TiNi (P31m) was studied in r²SCAN, where its maximum local magnetic moment equals 0.37 μ_B, its magnetisation μ0M equals 0.17 T, its magnitude of the spin polarization at the Fermi level equals 28 % and its E(lowest non-FM order) − E(FM) equals 22 meV per magnetic atom. Fe2Al2Si3 (P-1) was studied in r²SCAN (remark: the magnetic order is undecided), where its maximum local magnetic moment equals 0.82 μ_B, its magnetisation μ0M equals 0.00 T, its magnitude of the spin polarization at the Fermi level equals 0.00 % and its E(lowest non-FM order) − E(FM) equals -2 meV per magnetic atom. Within r2SCAN+U, Cr3O4 (I41/amd) (remark: the magnetic order is undecided) is found to have a maximum local magnetic moment of 3.02 μ_B and a magnetisation μ0M of 0.00 T. YCrMoN4 (P21/m) was studied in r²SCAN, where its maximum local magnetic moment equals 2.30 μ_B, its magnetisation μ0M equals 0.00 T and its E(lowest non-FM order) − E(FM) equals -13 meV per magnetic atom. LiMg3Co4Mn8S16 (P-4m2) was studied in r²SCAN, where its maximum local magnetic moment equals 4.11 μ_B, its magnetisation μ0M equals 0.48 T, its magnitude of the spin polarization at the Fermi level equals 100 % and its E(lowest non-FM order) − E(FM) equals -162 meV per magnetic atom. CuMgCoO3 (P21/c) was studied in r2SCAN+U (remark: the magnetic order is undecided), where its maximum local magnetic moment equals 2.50 μ_B, its magnetisation μ0M equals 0.40 T and its E(lowest non-FM order) − E(FM) equals -88 meV per magnetic atom. ScZrN (R3m) was studied in r²SCAN (remark: the magnetic order is undecided), where its maximum local magnetic moment equals 0.32 μ_B, its magnetisation μ0M equals 0.00 T, its magnitude of the spin polarization at the Fermi level equals 0.00 % and its E(lowest non-FM order) − E(FM) equals -2 meV per magnetic atom. Bi2IrVTe6 (P-1) was studied in r2SCAN+rVV10, where its maximum local magnetic moment equals 1.23 μ_B, its magnetisation μ0M equals 0.00 T, its magnitude of the spin polarization at the Fermi level equals 0.00 % and its E(lowest non-FM order) − E(FM) equals -38 meV per magnetic atom. Mn4Ir3Ga (I-4m2) was studied in r²SCAN, where its maximum local magnetic moment equals 3.69 μ_B, its magnetisation μ0M equals 0.00 T, its magnitude of the spin polarization at the Fermi level equals 0.00 % and its E(lowest non-FM order) − E(FM) equals -240 meV per magnetic atom. BaCo3N2 (P-3m1) was studied in GGA-PBEsol (remark: the magnetic order is undecided), where its maximum local magnetic moment equals 0.82 μ_B, its magnetisation μ0M equals 0.00 T, its magnitude of the spin polarization at the Fermi level equals 0.00 % and its E(lowest non-FM order) − E(FM) equals -1 meV per magnetic atom. Within r2SCAN+U, Mo3O5 (C2/c) (remark: the magnetic order is undecided) is found to have a maximum local magnetic moment of 1.61 μ_B and a magnetisation μ0M of 0.00 T. Al2VO4 (Imma) was studied in r²SCAN, where its maximum local magnetic moment equals 2.07 μ_B, its magnetisation μ0M equals 0.00 T and its E(lowest non-FM order) − E(FM) equals -293 meV per magnetic atom. Within r2SCAN+rVV10, SnRu2Se4 (P1) (remark: the magnetic order is undecided) is found to have a maximum local magnetic moment of 0.06 μ_B, a magnetisation μ0M of 0.00 T, a magnitude of the spin polarization at the Fermi level of 1 % and an E(lowest non-FM order) − E(FM) of 0.0 meV per magnetic atom. Within r²SCAN, LaMnFeCrN4 (Pmm2) is found to have a maximum local magnetic moment of 3.14 μ_B, a magnetisation μ0M of 0.00 T, a magnitude of the spin polarization at the Fermi level of 0.00 % and an E(lowest non-FM order) − E(FM) of -99 meV per magnetic atom. As measured, FeVO4 (P-1) has an ordered moment of 4.51 μB (for Fe, the largest of three sites, along the ellipse's major axis, at 2 K, by neutron diffraction). FeVO4 (Cmcm) was studied in r2SCAN+U, where its maximum local magnetic moment equals 3.99 μ_B, its magnetisation μ0M equals 0.00 T and its E(lowest non-FM order) − E(FM) equals -23 meV per magnetic atom. Within r2SCAN+U, YMo3O6 (Ia-3) is found to have a maximum local magnetic moment of 1.73 μ_B, a magnetisation μ0M of 0.00 T and an E(lowest non-FM order) − E(FM) of -19 meV per magnetic atom. Gd2MnCrO6 (P21/c) was studied in r2SCAN+U, where its maximum local magnetic moment equals 6.85 μ_B, its magnetisation μ0M equals 0.72 T and its E(lowest non-FM order) − E(FM) equals -14.3 meV per magnetic atom. Within r²SCAN, Li5Fe4Co2As6 (P2) is found to have a maximum local magnetic moment of 2.84 μ_B and a magnetisation μ0M of 0.00 T. Within r²SCAN, GeRuO4 (P21/c) is found to have a maximum local magnetic moment of 0.99 μ_B, a magnetisation μ0M of 0.00 T and an E(lowest non-FM order) − E(FM) of -185 meV per magnetic atom. Ni2WAl (Pm-3m) was studied in r²SCAN (remark: the magnetic order is undecided), where its maximum local magnetic moment equals 0.13 μ_B, its magnetisation μ0M equals 0.09 T, its magnitude of the spin polarization at the Fermi level equals 21 % and its E(lowest non-FM order) − E(FM) equals 1 meV per magnetic atom. Within r²SCAN, Cr2CAs (P63/mmc) is found to have a maximum local magnetic moment of 2.02 μ_B, a magnetisation μ0M of 0.00 T, a magnitude of the spin polarization at the Fermi level of 0.00 % and an E(lowest non-FM order) − E(FM) of -147 meV per magnetic atom. Within r2SCAN+U, NbV2O6 (P21212) is found to have a maximum local magnetic moment of 1.47 μ_B, a magnetisation μ0M of 0.36 T and an E(lowest non-FM order) − E(FM) of 3 meV per magnetic atom. Li4O3 (R3m) was studied in r²SCAN (remark: the magnetic order is undecided), where its maximum local magnetic moment equals 0.33 μ_B, its magnetisation μ0M equals 0.04 T, its magnitude of the spin polarization at the Fermi level equals 98 % and its E(lowest non-FM order) − E(FM) equals 0.0 meV per magnetic atom. Within r²SCAN, V7Sn (Im-3m) is found to have a maximum local magnetic moment of 1.08 μ_B, a magnetisation μ0M of 0.00 T, a magnitude of the spin polarization at the Fermi level of 0.00 % and an E(lowest non-FM order) − E(FM) of -12.6 meV per magnetic atom. Within r²SCAN, Mg2Cr5C3 (P21/m) is found to have a maximum local magnetic moment of 2.39 μ_B, a magnetisation μ0M of 0.00 T and a magnitude of the spin polarization at the Fermi level of 0.00 %. Within r2SCAN+rVV10, Sr2SnC3 (C2/m) (remark: the magnetic order is undecided) is found to have a maximum local magnetic moment of 0.06 μ_B, a magnetisation μ0M of 0.02 T and a magnitude of the spin polarization at the Fermi level of 4 %. Within r²SCAN, BaNi2Fe2N4 (P-1) is found to have a maximum local magnetic moment of 3.34 μ_B, a magnetisation μ0M of 0.27 T, a magnitude of the spin polarization at the Fermi level of 13 % and an E(lowest non-FM order) − E(FM) of -190 meV per magnetic atom. MnNi3Si8 (Pm-3m) was studied in r²SCAN (remark: the magnetic order is undecided), where its maximum local magnetic moment equals 1.22 μ_B, its magnetisation μ0M equals 0.08 T, its magnitude of the spin polarization at the Fermi level equals 37 % and its E(lowest non-FM order) − E(FM) equals 0.0 meV per magnetic atom. Within r²SCAN, La8Fe4Ti4SiAs3N12 (P4mm) is found to have a maximum local magnetic moment of 2.92 μ_B, a magnetisation μ0M of 0.02 T, a magnitude of the spin polarization at the Fermi level of 57 % and an E(lowest non-FM order) − E(FM) of -179 meV per magnetic atom. Cu18Zn2O15 (I-4) was studied in r2SCAN+rVV10, where its maximum local magnetic moment equals 0.58 μ_B, its magnetisation μ0M equals 0.00 T and its E(lowest non-FM order) − E(FM) equals -26 meV per magnetic atom. CrSb2O7 (C2/c) was studied in r2SCAN+U+rVV10 (remark: the magnetic order is undecided), where its maximum local magnetic moment equals 2.01 μ_B, its magnetisation μ0M equals 0.22 T, its magnitude of the spin polarization at the Fermi level equals 100 % and its E(lowest non-FM order) − E(FM) equals 2.3 meV per magnetic atom. Co3ZnGa3 (Pmmm) was studied in r²SCAN, where its maximum local magnetic moment equals 1.04 μ_B, its magnetisation μ0M equals 0.00 T, its magnitude of the spin polarization at the Fermi level equals 0.00 % and its E(lowest non-FM order) − E(FM) equals -39 meV per magnetic atom.